First-principles data

Calculations on Ba2Cu3O4Cl2 (I4/mmm) with AM05 yield a lattice constant a of 5.478 Å and a lattice constant c of 14.257 Å. Experiment gives it a = 5.517, c = 13.808 Å (diffraction).
With r²SCAN+rVV10, we obtain for orthorhombic BaCO3 (Pnma) a lattice constant a of 6.274 Å, a lattice constant b of 5.322 Å and a lattice constant c of 8.931 Å. Experiment gives it a = 6.428, b = 5.316, c = 8.892 Å (diffraction, on the paper's own axes).
With HSE06+D3, we obtain for Ba(IO3)2·H2O (C2/c) a lattice constant a of 13.078 Å, a lattice constant b of 7.945 Å, a lattice constant c of 8.863 Å and a cell angle β of 130.90 degrees. When it is measured, b = 7.981 Å (single crystal, 295 K, single-crystal X-ray diffraction, on the paper's own axes).
With r²SCAN+D4, we obtain for chalcopyrite ZnSiP2 a lattice constant a of 5.357 Å and a lattice constant c of 10.433 Å. Experiment gives it a = 5.4, c = 10.441 Å (chalcopyrite, 298 K).
With LAK, we obtain for L21 Pd2ZrSn a lattice constant a of 6.716 Å. In the lab, it shows a = 6.561 Å (cubic MnCu2Al-type full Heusler, 300 K, powder XRD).
With revTPSS, we obtain for γ′-Ni3Al (Pm-3m) a lattice constant a of 3.514 Å. In the lab, it shows a = 3.568 Å (L12).
Calculations on Ba2B10O17 (P-1) with HSE06+D3 yield a lattice constant a of 6.693 Å, a lattice constant b of 9.824 Å, a lattice constant c of 9.997 Å, a cell angle α of 76.72 degrees, a cell angle β of 83.08 degrees and a cell angle γ of 73.33 degrees.
Calculations on ZnSnSb2 (I-42d) with DFT (PBEsol) yield a lattice constant a of 6.275 Å and a lattice constant c of 12.610 Å. In the lab, it shows a = 6.28, c = 12.56 Å (chalcopyrite).
With vdW-DF3-opt2, we obtain for orthorhombic PtSi a lattice constant a of 5.648 Å, a lattice constant b of 3.619 Å and a lattice constant c of 5.957 Å. Measurements on it find a = 5.577, b = 3.587, c = 5.916 Å (diffraction, on the paper's own axes).
Calculations on YNiAl (P-62m) with vdW-DF2 yield a lattice constant a of 7.087 Å and a lattice constant c of 3.966 Å. Measurements on YNiAl (P-62m) find a = 7.036, c = 3.839 Å (polycrystal, powder X-ray diffraction).
Calculations on LiYbW2O8 (P2/c) with PBE+U yield a lattice constant a of 5.013 Å, a lattice constant b of 5.988 Å, a lattice constant c of 10.978 Å and a cell angle β of 114.84 degrees.
Calculations on laurite (RuS2) with revPBE yield a lattice constant a of 5.673 Å. As measured, RuS2 (Pa-3) has a = 5.59 Å (laurite, natural crystal, X-ray diffraction).
Calculations on ZnSeO3 (Pbca) with r²SCAN+rVV10 yield a lattice constant a of 6.177 Å, a lattice constant b of 11.999 Å and a lattice constant c of 7.091 Å. As measured, it has a = 6.225, b = 11.976, c = 7.188 Å (diffraction, on the paper's own axes).
With r²SCAN+D4, we obtain for GGG (Gd3Ga5O12) a lattice constant a of 12.343 Å. Measurements on it find a = 12.376 Å (garnet, high-purity stoichiometric).
Calculations on Nb2CAs MAX phase with vdW-DF-cx yield a lattice constant a of 3.311 Å and a lattice constant c of 11.902 Å. In the lab, Nb2CAs (P63/mmc) shows a = 3.324 Å (powder, X-ray diffraction).
Calculations on K2Si4O9 wadeite with SCAN yield a lattice constant a of 6.601 Å and a lattice constant c of 9.519 Å. In experiments on K2Si4O9 (P63/m), a = 6.612, c = 9.51 Å (diffraction).